Crystal; Space group; Case; Functional; Remark; Total magnetic moment per atom [μB per atom]; observed
Ce2Pt4ZnSn3; P-4m2; (110) in-plane biaxial strain of -1.5%; SOGGA11; -; 0.15; -
D03 triiron silicide; -; -3% uniaxial strain parallel to [111]; hybrid DFT (HSE06); -; 2.01; unstrained Fe3Si (D0_3 (AlFe3 type), Fm-3m): saturation moment per atom = 1.21 μB (6.5 K)
Mn2Ru5RhGa4; Cm; -; DFT (PBEsol); not the ground state; 0.43; -
YVNO; P4/mmm; -; hybrid DFT (HSE06); -; 0.00; -
Fe2AlB2 MAB phase; -; -; DFT (r2SCAN); -; 0.60; saturation moment per atom = 0.5 μB (orthorhombic AlFe2B2 type, powder, SQUID magnetometry)
PbCrF6; R-3m; -; BEEF-vdW; -; 0.25; -
BaNi4O7; P63/m; -; vdW-DF; -; 0.32; -
NiRu; Pm-3m; on the lattice of NiCu; DFT (r2SCAN); -; 0.00; -
SrFeBi2O6; R3; spins up-up-down; hybrid DFT (HSE06); -; 0.13; -
CoPt2; Immm; spins parallel; DFT (r2SCAN); -; 0.92; -
NbW2Mo3Co7; R3m; ε_biax = -3.6% in the (0001) plane, all other strains zero; DFT (r2SCAN); -; 0.28; -
RbCoF3 (rubidium cobalt fluoride); P4/mmm; -; SCAN; -; 0.00; -